When N5NaTa3 (Cmcm) is measured, the volume is 11.69 Å³/atom (diffraction). Calculations on N5NaTa3 (Cmcm) with r2SCAN yield a cell volume per atom of 11.8 Å³ per atom.